Fe2Co2Ni in I4mm by rSCAN → net magnetization 1.82 μ_B/atom
YAl3O6 in R-3 by PBEsol → B0 170 GPa
Pb2HfTiO6 in Fm-3m by r2SCANh → computed lowest direct bandgap 3.772 eV
Ta2O5 in Pmmn, +2.25% biaxial strain in the (001) plane by GLLB-SC → me* 0.57 m₀
4H-Ag in P63/mmc by PBE → average volume per atom 17.9 Å3/atom; vs experimental value: volume 18.04 Å³/atom (diffraction)
ScSbSe2Te in R3m by LDA (VWN) → me* 1.30 m₀
HfZrTi2O8 in P2, +1.5% axial strain in the [010] direction by r²SCAN → average volume per atom 11.4 Å3/atom
ThSbTe in P4/nmm, +2% equibiaxial strain in (100) by r²SCAN → ΔE vs. the undeformed cell 8.039 meV per atom, ⟨σ∥⟩ (tension positive) 1.999 GPa
In2GaAlSe6 in R3, +1.5% axial strain in the [0001] direction by SevenNet-l3i5 (machine-learned potential) → ΔE vs. the undeformed cell 1.192 meV per atom, stress along the uniaxial loading direction (positive for tension) 1.057 GPa
HfZrN2 in P4/mmm by r²SCAN → N(E) within ~0.2 eV of EF 0.299 states/eV per atom, mean carrier speed at the Fermi energy 10.42 10⁵ m/s
Si3CO8 in Cmmm by PBEsol → hole effective mass mh* harmonically averaged over directions 1.374 m₀
GeSiN2O in P21 by LDA+U → me* 0.44 m₀